Calculated properties

ScNbSi (P4/nmm) by LDA (remark: doubtful: the average over energy may be far from the value at the Fermi level itself, and can even change the other way) -> D(E) averaged from about 0.4 eV below to about 0.4 eV above EF 0.804 states/eV per atom
LaInZnTe3 (P21/m, no. 11) by r2SCAN -> bulk elastic modulus 20 GPa
ScAgP2Se6, Te_Se center in a sheet, 1 out of 18 by HSE06 -> calculated max. energy gap near EF 2.560 eV, calculated gap between the highest occupied and lowest unoccupied levels 2.560 eV
GaTeSiAs (P3m1, no. 156), 2D slab, 4L by r2SCAN+D4 (remark: doubtful) -> VBM depth below vacuum 5.5 eV
MgTiFe4 (F-43m), Mn substituting for Mg, 1 in 4 by r2SCAN+rVV10 (remark: doubtful) -> D(E) averaged from about 0.4 eV below to about 0.4 eV above EF 0.739 states/eV per atom, spin polarization ratio near the Fermi energy -42.58 %, cell spin magnetic moment 34.37 μB, maximum local spin moment 3.664 μB
NbMoNi2Al4 (P-4m2, no. 115), neutral Mo_Al center (next to 4 Al, 2 Mo, 2 Nb and 4 Ni), 32-atom supercell by PBEsol -> D(E) averaged from about 0.4 eV below to about 0.4 eV above EF 0.838 states/eV per atom
Ca2Pd2Cu (C2/m, no. 12), Ni_Pd center, 1 out of 12 by r2SCAN -> lattice constant a 7.013 Å, lattice constant b 8.569 Å, c-axis length 4.267 Å, average distance from the dopant site to its 10 nearest neighbors 2.834 Å, relative change in volume per atom -0.836 %
Y5ScIn2N2 (I4/mmm, no. 139) by PBEsol -> D(E) averaged from about 0.4 eV below to about 0.4 eV above EF 0.408 states/eV per atom, Sc3InN–Y3InN mixing energy (Pm-3m endmembers as reference) 13.15 meV per atom
Pt2AuZn6 (C2/m, no. 12) by PBEsol -> θD^el 266.8 K
Sr2CaAu (Cmcm, no. 63), Y_Ca center, 1 out of 6 by HSE06 (remark: doubtful: it includes the strain energy of another functional's geometry) -> substitution energy 0.5 eV
IrSn4 (P4/nbm, no. 125) by r2SCAN -> volume 23 Å³ per atom [lab value: IrSn4 (I41/acd): volume = 22.66 Å³/atom (diffraction)]
Y4Pd2Ag (R-3m, no. 166), (10-11)-oriented surface, 8.4 Å thick by r2SCAN -> D(E) averaged from about 0.2 eV below to about 0.2 eV above EF 0.857 states/eV per atom
MgHg4Te5 (R3m), (010) surface, 4.6 Å film by HISS -> EA 3.4 eV
Pt7Cu (Fm-3m, no. 225), Al_Pt center (next to 12 Pt), 1 out of 28 by PBEsol -> lattice constant a 7.753 Å, average distance from the dopant site to its 12 nearest neighbors 2.709 Å, relative change in volume per atom -0.350 %
NbPtCu4 (F-43m, no. 216), Zn_Cu center, 1 out of 16 by MACE-MPA-0 (machine-learned potential) -> substitution energy -0.2 eV
Ru4FeIr4 (I4/mmm, no. 139), (110)-oriented surface, 11.3 Å thick by PBEsol -> workfunction 5.3 eV
SrLaAuSTe2 (Cmcm, no. 63), (010)-oriented surface, 14.4 Å thick by HISS+SOC -> calculated bandgap 1.4 eV
Ga4AlN2As3 (R3m) by HISS -> calculated bandgap 0.0 eV
YCu11Zn (P-1, no. 2), neutral v_Cu center (next to 10 Cu), 26-atom supercell by r2SCAN -> D(E) averaged from about 0.4 eV below to about 0.4 eV above EF 0.358 states/eV per atom
Sc4CoPd2Zn (R-3m, no. 166), neutral v_Co center, 32-atom supercell by PBEsol -> D(E) averaged from about 0.4 eV below to about 0.4 eV above EF 0.740 states/eV per atom
RuRhCoAl (P3m1, no. 156), (11-20)-oriented surface, 4.1 Å thick by LDA -> magnetization M 0.6 μB/atom
HgGeS (P3m1, no. 156), (11-20)-oriented surface, 10.7 Å thick by r2SCAN+SOC (remark: doubtful: it includes the strain energy of another functional's geometry) -> surface energy per unit area 0.2 J/m^2
Au3Sn2Sb2 (C2/m), Li substituting for Au (7-fold site), 1 in 12 by r2SCAN -> substitution energy -0.2 eV
AlB3P4 (R3m, no. 160), neutral B_P center (site 3 of 4), 32-atom simulation cell, with respect to the elemental phases by PBEsol -> defect formation enthalpy ΔHf 0.6 eV